Computed values

When Al72PO72N23 (space group P3m1, no. 156) is calculated with r2SCAN, the magnetization M is 0.00 μ_B/atom.
We ran HSE06 on BaSr3Ti4O12 (space group Pmm2, no. 25) and found that its magnetization M is 0.00 μ_B/atom.
We ran r2SCAN on AcTiO3 (space group Pm-3m, no. 221) and found that its magnetization M is 0.00 μ_B/atom.
We ran r2SCAN+rVV10 on Ca4Cu3Zn2P5 (space group P63/mmc, no. 194) and found that its magnetization M is 0.00 μ_B/atom.
When Sr4Al6WO16 (space group I-43m, no. 217) is calculated with r2SCAN, the magnetization M is 0.00 μ_B/atom.
In the lab, NaBa2OsO6 (Fm-3m) shows a saturation moment per atom of 0.02 μB (magnetization). We ran r2SCAN on double perovskite NaBa2OsO6 and found that its magnetization M is 0.10 μ_B/atom.
We ran OFR2 on SrPr4Sn15 (space group P4/mmm, no. 123) (remark: 4f moments left out) and found that its magnetization M is 0.00 μ_B/atom.
When Ge3Se4 (space group C2/m) is calculated with r2SCAN+rVV10, the magnetization M is 0.00 μ_B/atom.
When BeSe (space group P63/mmc, no. 194) is calculated with HSEsol, the magnetization M is 0.00 μ_B/atom.
We ran r2SCAN on Sr2VCl6 (space group P21/c, no. 14) (remark: the magnetic order is undecided) and found that its magnetization M is 0.33 μ_B/atom.
When AcPt2Al (space group Pnma, no. 62) is calculated with r2SCAN, the magnetization M is 0.00 μ_B/atom.
When Pt4AlSi3 (space group Pm, no. 6) is calculated with r2SCAN, the magnetization M is 0.00 μ_B/atom.